{"compound": "Cd4SSe3Te2Zn2", "space_group": "C2", "method": "SCAN+rVV10", "remark": "doubtful: it includes the strain energy of another functional's geometry", "Cd2ZnS2Te–Cd2ZnSe2Te mixing energy (I-4m2 endmembers as reference) [meV atom⁻¹]": 1.372}
{"compound": "zincblende cadmium(II) selenide", "space_group": "F-43m", "system": "biaxially strained by -1% in the (110) plane", "method": "PBEsol", "lowest q = 0 optical phonon frequency ν_opt (minus sign if imaginary) [cm-1]": 170.1, "lattice thermal conductivity (κ_xx + κ_yy + κ_zz)/3 at 300 K [W/m-K]": 8.432, "mean phonon thermal conductivity κ_ph at 300 K, excluding phonon-isotope scattering [W/m-K]": 8.745, "experiment": "unstrained CdSe (P63mc): thermal conductivity = 9 W/(m K) (295 K)"}
{"compound": "MgMo2O4", "space_group": "Fd-3m", "system": "under 9 GPa", "method": "PET-OMAD-S (machine-learned potential)", "lowest q = 0 optical phonon frequency ν_opt (minus sign if imaginary) [cm-1]": -383.1}
{"compound": "CrMoV3", "space_group": "Cmcm", "method": "r2SCAN", "mass density [g/cm³]": 7.539, "a-axis length [angstrom]": 4.190, "b [angstrom]": 14.85, "unit-cell parameter c [angstrom]": 4.258, "mean separation ⟨d⟩ between chromium and its 8 closest neighbors [angstrom]": 2.574, "mean separation ⟨d⟩ between molybdenum and its 8 closest neighbors [angstrom]": 2.573}